In experiments on Y2S3 (P21/m), the volume is 23.57 Å³/atom (293 K, diffraction).
Q: What does PET-OMAD-S (machine-learned potential) give for Y2S3 (Fddd)?
A: The volume is 25.1 Å³/atom.

Task: estimate the HSE06 result for NbTiMo4 (P3m1).
Answer: volume 15.7 Å³/atom

Task: estimate the PET-OMat-S (machine-learned potential) result for Ti2TaCu (P4/mmm).
Answer: volume 16.1 Å³/atom

Q: What does r2SCAN give for KLi2F3 (Immm) (+1.6% biaxial strain in the (010) plane)?
A: The volume is 11.6 Å³/atom.